Crystal & Space group & Case & Functional & Remark & Calculated direct gap E$_g$,dir [eV] & experimental value \\
\hline
BPS4 & I-4 & (100) surface, 10.6 Å film & DFT (PBEsol) & - & 2.255 & bulk BPS4 (alloy, Ibam): band gap = 3.3 eV (UV-vis-NIR spectroscopy) \\
orthorhombic Zr$_2$MgO$_5$ & Cmcm & (001) surface, 15.6 Å thick & DFT (PBEsol) & - & 3.957 & - \\
B1 AgCl & - & - & PW91 & - & 2.978 & smallest direct gap = 5.15 eV \\
orthorhombic GaLiSSe & Pmn2$_1$ & (100) surface, 7.8 Å thick & HSE06@PBE & - & 3.281 & - \\
TiSn2S6 & C2/m & sheet, 1 layer & GLLB-SC & - & 1.767 & - \\
ZnSe & - & thin (10-10)-oriented layer, ≈10 Å thick, Se → S substitution at the outermost Se sites & hybrid DFT (HSE06) & - & 3.062 & - \\
SnGeSiN$_4$ & - & thin (100)-oriented layer, roughly 14 angstroms thick, using the ordered phase's crystallographic axes & hybrid DFT (HSE06) & doubtful: the gap is so narrow that the bands may be crossed or inverted & 0.130 & - \\
NbSeSBr2 & C2/m & sheet, 1 layer & HSE06@PBE & - & 2.049 & - \\
trigonal B$_4$N$_2$PAs & P3m1 & (11-20) surface, 5.9 Å thick & DFT-LDA & doubtful: the cells may differ in a second way, such as a distortion that only some of them made, so their differences needn't come from the stated change & 1.322 & - \\
rhombohedral BiSbSeTe$_2$ & R3m & freestanding sheet, number of layers: 1 & PBE0@PBE & - & 1.898 & - \\
γ-CuBr & - & (110) surface, 10.1 Å thick & GLLB-SC & - & 2.649 & bulk CuBr (zincblende, F-43m): band gap = 2.98 eV \\
Na3YCl6 & R-3 & (11-20) surface, 7.0 Å film & HSE06@PBE & - & 6.122 & - \\
orthorhombic ordered Mg$_{0.5}$Zn$_{0.5}$O & Pmn2$_1$ & (100) surface, 8.2 Å thick & HSE06@PBE & - & 3.959 & Mg0.5Zn0.5O (alloy, P63mc): band gap = 4.5 eV (film) \\
As2Te3 & C2/m & sheet, 3 layers & PBE0@PBE & - & 1.412 & bulk As2Te3 (monoclinic, C2/m): band gap = 1.0 eV (0 K) \\
AgAs$_2$CuS$_2$ & Pmn2$_1$, no. 31 & (100) face, 3.9 Å thin film & DFT (PBE) & - & 0.352 & - \\
tetragonal LiBGeO$_4$ & I-4 & (100) surface, 6.8 Å thick & RPBE & - & 3.497 & - \\
monoclinic ordered Sb$_2$Se$_{1.5}$Te$_{1.5}$ & Pm & freestanding sheet, 2-layer slab & HSE06@PBE & - & 0.752 & - \\
rhombohedral ordered In$_{0.5}$Ga$_{0.5}$N & R3m & (11-20) surface, 10.2 Å thick & HSE06@PBE & - & 1.440 & In0.5Ga0.5N (alloy, wurtzite, P63mc): band gap = 1.75 eV (film, 295 K, optical absorption) \\
orthorhombic SiCO$_4$ & C222$_1$ & - & PBE+D3 & - & 6.373 & - \\
θ-Al$_2$O$_3$ & - & - & DFT-LDA & - & 4.846 & Al2O3 (R-3c): band gap = 9.0 eV \\
hexagonal ordered In$_{0.5}$Ga$_{0.5}$S & P6$_3$mc & - & HSE06@PBE & - & 1.783 & - \\
rhombohedral ordered Sn$_{0.8}$Ge$_{0.2}$Se$_{0.2}$Te$_{0.8}$ & R3m & - & AM05 & - & 0.203 & - \\
trigonal Al$_2$NP & P3m1 & (11-20) surface, 5.2 Å thick & hybrid DFT (HSE06) & - & 2.534 & - \\
orthorhombic HfO$_2$ & Pbca & - & HSE06@PBE & - & 5.793 & HfO2 (monoclinic, P21/c): smallest direct gap = 5.61 eV (powder, 300 K, diffuse reflectance) \\